LAK gives TiGeO4 in Cm, no. 8 a calculated minimum direct energy gap of 3.375 eV.

HSE06@PBE gives LiIO3 in P63 (-1% uniaxial strain along [0001]) a calculated minimum direct energy gap of 4.894 eV.

r²SCANh gives MoY6O12 in R-3, no. 148 a calculated minimum direct energy gap of 3.645 eV.

HSE06+D3(BJ) predicts that Bi2Cu2O2SSe in P4mm, no. 99 has a calculated minimum direct energy gap of 1.507 eV. In the lab, BiCuOS0.5Se0.5 (alloy, P4/nmm) shows a band gap of 0.89 eV (infrared diffuse reflectance).

HSE gives C2H7NS in Cc, no. 9 a calculated minimum direct energy gap of 4.919 eV and an orientationally averaged effective hole mass (harmonic average) of 1.305 m_e.

DD-r²SCANH gives C22H12N2O2S in P-1, no. 2 (at 1.5 GPa) a calculated minimum direct energy gap of 2.132 eV.

HSE gives cubic perovskite TaLiO3 a calculated minimum direct energy gap of 4.659 eV, an arithmetic mean of the Voigt and Reuss shear moduli of 115.6 GPa, an E_Hill of 294.9 GPa, an elastic constant C11 of 496.4 GPa, an elastic constant C12 of 80.59 GPa and an elastic constant C44 of 76.30 GPa. In experiments on TaLiO3 (R3c), the smallest direct gap is 4.9 eV (298 K) and the Young's modulus is 200 GPa (approximate value). In experiments on TaLiO3 (trigonal, R3c), the shear modulus is 92.02 GPa (298 K, Hill average of single-crystal elastic constants).

r²SCAN+D3(BJ) gives C6H4Br2O2S in Pc, no. 7 (-1% biaxial strain in the (001) plane) a calculated minimum direct energy gap of 3.287 eV.

GGA-PBEsol predicts that PbTl2HgBr4 in C2/m, no. 12 (-0.5% biaxial strain in the (100) plane) has a calculated minimum direct energy gap of 1.870 eV.

WC gives TiSn2O6 in P-31m a calculated minimum direct energy gap of 2.554 eV.

TPSSh gives ScKFr2Cl6 in Fm-3m, no. 225 (on the lattice of Fr2KAlCl6) a calculated minimum direct energy gap of 5.282 eV and a median optical excitation energy of 11.37 eV.

evGW0@r²SCAN gives C34H44 in P-1, no. 2 a calculated minimum direct energy gap of 3.514 eV.